Li₂Mn₃F₁₂ (space group P312, no. 149) was studied in r2SCAN+U (remark: the magnetic order is undecided), where its largest atomic moment equals 4.11 μB, its magnetisation equals 0.70 T and its lead of parallel spins over the best other order equals 0.0 meV per magnetic atom.

Li5MnCl7 (space group P2/m) was studied in r2SCAN+U+rVV10 (remark: the magnetic order is undecided), where its largest atomic moment equals 4.49 μB, its magnetisation equals 0.24 T and its lead of parallel spins over the best other order equals 0.0 meV per magnetic atom.

Ba₃Fe₈Ge₂As₆ (space group Amm2, no. 38) was studied in GGA-PBE, where its largest atomic moment equals 2.03 μB, its magnetisation equals 0.00 T, its size of the spin polarisation at Fermi level equals 0.0 % and its lead of parallel spins over the best other order equals -35 meV per magnetic atom.

Sr₈Mn₂FeN₈ (space group C2/m, no. 12) was studied in r²SCAN (remark: the magnetic order is undecided), where its largest atomic moment equals 2.49 μB, its magnetisation equals 0.10 T, its size of the spin polarisation at Fermi level equals 1 % and its lead of parallel spins over the best other order equals -2 meV per magnetic atom.

MoBr2F (space group Pmmn) was studied in r2SCAN+rVV10, where its largest atomic moment equals 1.09 μB and its magnetisation equals 0.24 T.

CaFeO₃ (space group R3, no. 146) was studied in r2SCAN+U, where its largest atomic moment equals 3.90 μB, its magnetisation equals 0.79 T and its lead of parallel spins over the best other order equals 4 meV per magnetic atom. Experimentally, CaFeO3 (Pnma) has an ordered moment of 3.5 μB (for Fe, the larger of two Fe moments, in a spiral model, at 15 K, by neutron diffraction, on a powder).

Within r²SCAN, ScCm₃O₆ (space group P2₁/c, no. 14) is found to have a largest atomic moment of 6.32 μB, a magnetisation of 0.57 T and a lead of parallel spins over the best other order of -21 meV per magnetic atom.

Within r²SCAN, Cu₂ZnTcO₆ (space group P1̄, no. 2) is found to have a largest atomic moment of 0.58 μB, a magnetisation of 0.11 T and a size of the spin polarisation at Fermi level of 100 %.

Cs₄NiAg₂O₂ (space group P4₂/mmc, no. 131) was studied in GGA-PBE, where its largest atomic moment equals 1.19 μB, its magnetisation equals 0.07 T and its lead of parallel spins over the best other order equals 0.0 meV per magnetic atom.

Within r²SCAN, Li₂CrHO₂ (space group P3̄m1, no. 164) is found to have a largest atomic moment of 2.37 μB, a magnetisation of 0.00 T and a lead of parallel spins over the best other order of -70.5 meV per magnetic atom.

MnV₅O₆ (space group C2/m, no. 12) was studied in r2SCAN+U, where its largest atomic moment equals 4.21 μB, its magnetisation equals 0.19 T and its lead of parallel spins over the best other order equals -257 meV per magnetic atom.

MnGeO3 (space group C2/m) was studied in r2SCAN+U, where its largest atomic moment equals 3.93 μB, its magnetisation equals 0.00 T and its lead of parallel spins over the best other order equals -119 meV per magnetic atom. Measurements on MnGeO3 (orthorhombic, Pbca) find an ordered moment of 4.27 μB (for Mn, 1.1 K, Mn II site).

Within GGA-PBE, Li2Mn5F12 (space group C2/m) is found to have a largest atomic moment of 4.19 μB, a magnetisation of 0.69 T and a lead of parallel spins over the best other order of -30 meV per magnetic atom.

Within r²SCAN, CeCoAl₆ (space group P4/mmm, no. 123) is found to have a largest atomic moment of 0.83 μB, a magnetisation of 0.00 T, a size of the spin polarisation at Fermi level of 0.0 % and a lead of parallel spins over the best other order of -15 meV per magnetic atom.

Within r²SCAN, Ca₂CoTeO₆ (space group P2₁/c, no. 14) is found to have a largest atomic moment of 2.55 μB, a magnetisation of 0.00 T and a lead of parallel spins over the best other order of -19 meV per magnetic atom. As measured, Ca2CoTeO6 (P21/c) has an ordered moment of 2.37 μB (for Co, 2.2 K, neutron powder diffraction).

Within r²SCAN, Li₂NiMn₃O₈ (space group R3̄m, no. 166) is found to have a largest atomic moment of 2.52 μB, a magnetisation of 0.60 T and a lead of parallel spins over the best other order of -42 meV per magnetic atom. Measurements on LiNi0.5Mn1.5O4 (cation-ordered cubic spinel, P4332) find an ordered moment of 2.8 μB (for Mn, 5 K, neutron powder diffraction) and a saturation moment per atom of 0.4571 μB (powder, 2 K, VSM magnetization isotherm).